Computed values

* MgCd2S2Se in P3m1: SevenNet-0 (machine-learned potential) cell volume per atom 26.4 Å³/atom
* Mg7La in P4/mmm, -2% biaxial strain in the (001) plane: DFT (PBEsol) minimum optical phonon frequency ω_min at the Γ point (imaginary modes negative) 88.11 cm^-1
* PbCd6HgSe8 in Pm: DFT (PBEsol) (remark: doubtful: the gap is so narrow that the bands may be inverted) directional harmonic mean hole mass ⟨1/m_h*⟩⁻¹ 0.784 m0
* TaAlO4 in #8, 50% unlike-species pairs, Cm ordering: DFT (PBEsol) ΔE relative to the Cmc21 configuration -30.24 meV atom⁻¹
* CdI2-type MgI2, (0001) in-plane biaxial strain of +1.6%: rVV10 (remark: without LO-TO splitting) highest-frequency Γ mode without LO–TO splitting 238 cm^-1
* WC-type NbN in P-6m2: rSCAN cell volume per atom 10.8 Å³/atom; vs experimental value: volume = 10.44 Å³/atom (diffraction)
* TiS2, nanosheet: rSCAN EA 5.81 eV
* ordered Hf0.5Zr0.5O2 in #65, (001) in-plane biaxial strain of +1.5%, no out-of-plane cell relaxation: hybrid DFT (HSE06) calculated E_g^dir 5.094 eV